Simulation summary

Experiment gives unstrained CaSiSr (Pnma) a volume of 30.63 Å³/atom (diffraction). With DFT (r2SCAN), we obtain for CaSiSr (space group Pnma) (biaxial ε_∥ = -1%, (001) plane) an average volume per atom of 30.0 Å³/atom.

With DFT (PBE), we obtain for Sc2BN3 (space group P63mc) a hole effective mass (harmonic mean over directions) of 2.895 m0.